DFT results

[TPSS] rock-salt hafnium mononitride (space group Fm-3m, #225): B0 = 280 GPa [experimental value: bulk modulus 306 GPa (rock salt)]
[PET-MAD-S 1.6 (machine-learned potential)] Y4Ga3AlN8 (space group P-4): B0 = 143 GPa
[DFT (PBEsol)] ZrTi3Si3Ge (space group Pm), +1.6% biaxial strain in the (001) plane, other dimensions held: mean NN distance = 2.552 Å, shortest Zr–X distance (X in the first shell) = 2.653 Å, distance from zirconium to the furthest atom in its first coordination sphere = 2.940 Å
[GW (G0W0@PBE)] antifluorite magnesium germanide: calculated band gap = 0.55 eV [experimental value: band gap 0.55 eV (cubic)]
[DFT (PBEsol)] trigonal In2Al2PSb3 (space group P3m1, #156): formation enthalpy = -0.11 eV/atom
[HSE06 hybrid DFT] hexagonal cadmium selenide: calculated minimum direct band gap = 1.309 eV [experimental value: band gap 1.75 eV (298 K)]
[PET-OMat-S (machine-learned potential)] orthorhombic Ba2Mn2Sb3Bi (space group Immm, #71): atomic volume = 31.4 Å3/atom
[HSE06@PBE] orthorhombic silicon dioxide (SiO2) (space group Ima2, #46): calculated minimum direct band gap = 7.690 eV [experimental value: SiO2 (P42/mnm): optical gap 8.75 eV (single crystal, 290 K, optical absorption threshold)]
[DFT (PBEsol)] PtMn3 (space group Pm-3m), on the lattice of PtNi3: C44 = 243.1 GPa, largest on-site spin moment = 0.579 μ_B, polycrystalline Poisson's ratio ν (Hill average) = 0.226, polycrystalline longitudinal elastic wave velocity vl = 6.475 km s⁻¹, transverse wave speed cT in a polycrystalline solid = 3.854 km s⁻¹, ΘD (elastic) = 560.1 K [experimental value: PtMn3 (Pm-3m): ordered moment 3 μB (for Mn, give or take 0.3, at 77 K, by neutron diffraction, on a powder)]
[DFT (PBE)] Ba2ZrTiO6 (space group P4mm): calculated density = 5.957 g/cm^3, mean NN distance = 2.196 Å, a = 4.152 Å, c-axis length = 8.245 Å, minimum distance from Ti to any other atom = 1.924 Å
[DFT (PBE)] orthorhombic TiVO4 (space group Imm2, #44): N(E) within ~0.2 eV of EF = 0.488 states/eV per atom, spin polarisation near the Fermi level = 94.78 %, largest on-site spin moment = 0.783 μ_B, energy per atom referenced to the P21/c structure = -3.95 meV atom⁻¹
[PET-OMAD-S (machine-learned potential)] Cu3Cd3P4 (space group P-43m): B0 = 85 GPa
[Stillinger-Weber (force field)] hexagonal Cd4HgS5 (space group P6_3mc, #186): B0 = 62 GPa
[PW91] AgScSe2 (space group P4/mmm): atomic volume = 21.5 Å3/atom
[DFT (PBE)] tetragonal SnC3 (space group P-4m2, #115), -1.6% uniaxial strain along [001]: calculated band gap = 0.43 eV
[DFT (PBEsol)] GeSiO4 (space group C2221): formation enthalpy = -2.28 eV/atom